Simulation summary

rhombohedral GaAl3O6 [#146], Sn_Al (site 1 of 3), sublattice concentration 1/12 by PBE+D3(BJ) → theoretical widest gap near the Fermi level 3.460 eV, theoretical gap between filled and empty levels 0.000 eV; vs lab value: GaAl3O6 (alloy, R-3c): band gap = 7.88 eV (film, XPS energy-loss onset)
orthorhombic TiSnS4 (110) [#74], 7.5-Å-thick slab by PET-OMat-S+D3(BJ) (machine-learned potential) → surface energy 0.5 J/m2
hexagonal LiMg2 [#194] by DFT-PBE → lattice constant a 3.151 Å, lattice constant c 15.12 Å, density 1.419 g/cm³, mean distance to the nearest neighbour 3.064 Å, shortest distance between two atoms 3.064 Å
orthorhombic Ti2TaNbB8 [#47], H_i^{0}, 24-atom simulation cell by DFT-PBEsol → density of states within about 0.4 eV of the Fermi level 0.259 states/eV per atom